Simulation summary

PBE+U run on CuCoNiO4 (Pnma) finished: lattice constant a = 9.363 Å, lattice constant b = 6.249 Å, lattice constant c = 5.074 Å
GGA-PBEsol run on Pb3LaTa3O12 (R3m, #160), +2% axial strain along [0001] at fixed cross-section finished: electron effective mass = 0.76 m_e
GGA-PBE run on Ti3Si3S2O2 (C2, #5) finished: mean distance from the Si site to its first shell of neighbours = 2.440 Å
GGA-PBEsol run on ordered Hg0.5Zn0.5S (P3m1, #156) finished: calculated smallest direct gap = 0.386 eV
SevenNet-l3i5 (machine-learned potential) run on NiPtAgAl (P4mm, #99) (remark: doubtful: it relaxed to a cell whose proportions differ from the given one's by over 8%) finished: volume = 14.7 Å³/atom
GW (G0W0 from PBE) run on cubic ZnS finished: calculated band gap = 3.32 eV [measured: band gap 3.7 eV (zincblende, 300 K)]
PET-OMAD-S (machine-learned potential) run on HfZrN2 (R-3m), -2.25% biaxial strain in the (0001) plane, other dimensions held finished: energy relative to the unstrained cell = 22.05 meV/atom, mean in-plane stress, positive in tension = -14.09 GPa
revPBE run on VS2, ultrathin sheet, uniaxial ΔL/L_0 = +0.75% along the in-plane direction orthogonal to a shortest lattice vector finished: lowest optical phonon at the zone centre (negative if imaginary) = 192.1 cm⁻¹
DFT-LDA run on B2NP (P3m1, #156) (remark: without LO-TO splitting) finished: highest zone-center phonon = 989 cm-1
r2SCAN meta-GGA run on La2TiVO6 (P4/mmm, #123) finished: density of states within about 0.2 eV of the Fermi level = 0.445 states/eV per atom, spin polarisation near the Fermi level = 28.82 %, largest spin moment on one atom = 1.896 μB
GGA-PBE run on CaGa (Cmcm, #63) finished: formation energy = -0.47 eV/atom
GGA-PBEsol run on ferroelectric LiNbO3 (R3c) finished: lattice constant a = 5.133 Å, lattice constant c = 13.81 Å, density = 4.673 g/cm³, mean distance to the nearest neighbour = 1.917 Å [measured: a = 5.148, c = 13.863 Å (hexagonal axes), density 4.7 g/cm³ (single crystal, Li-deficient)]
GGA-PBE run on Hf3Se5Te, ultrathin sheet, uniaxial strain ε_xx = -1.6%, x ∥ shortest lattice vector finished: calculated band gap = 0.31 eV
PET-OMAD-S (machine-learned potential) run on MgZnW2O8 (P2, #3), (001) biaxial strain, ε = +1% finished: volume = 11.1 Å³/atom
AM05 run on Hf2Zr2N3 (R3m, #160), biaxially strained by -2.25% in the (10-10) plane, cell otherwise fixed finished: density of states within about 0.2 eV of the Fermi level = 0.559 states/eV per atom
r2SCAN meta-GGA run on Th2PO2I (P4mm, #99) finished: shear modulus (Hill average) = 35.80 GPa, Young's modulus (Hill average) = 85.79 GPa, elastic constant C11 = 172.6 GPa, elastic constant C12 = 14.08 GPa, elastic constant C13 = 26.97 GPa
GGA-PBE run on V6PtSi (Pm-3, #200), biaxially strained by -2.25% in the (001) plane, cell otherwise fixed (remark: doubtful) finished: energy relative to the unstrained cell = 22.57 meV/atom
r2SCAN meta-GGA run on YSc4GaN6 (Cm, #8) finished: hole mass (harmonic mean over directions) = 0.645 m_e
GGA-PBE run on TlO4Cl (F-43m), +2.25% biaxial strain in the (110) plane finished: volume = 20.1 Å³/atom [measured: unstrained TlO4Cl (F-43m): volume 18.36 Å³/atom (diffraction)]
GGA-PBE run on NbWSe4, ultrathin sheet, in-plane ε_xx = ε_yy = +1% finished: work function = 5.37 eV
GGA-PBE run on rock-salt BaSe (Fm-3m), at 1.5 GPa (remark: without LO-TO splitting) finished: highest zone-center phonon = 110 cm-1 [measured: BaSe (Fm-3m) at ambient pressure: highest zone-centre phonon 100 cm⁻¹ (infrared reflection TO mode)]
GGA-PBE run on Cd2BiTaO6 (R-3, #148) finished: volume = 14.2 Å³/atom
GGA-PBE run on CrC2 (P6/mmm, #191), lattice fixed to that of CrB2 finished: density of states within about 0.2 eV of the Fermi level = 0.527 states/eV per atom, mean Fermi velocity = 4.622 10⁵ m/s, spin polarisation near the Fermi level = 27.09 %, largest spin moment on one atom = 2.401 μB
DFT-LDA run on GaAl6P7 (Cm) (remark: doubtful: it includes the strain energy of another functional's geometry) finished: formation energy = -0.60 eV/atom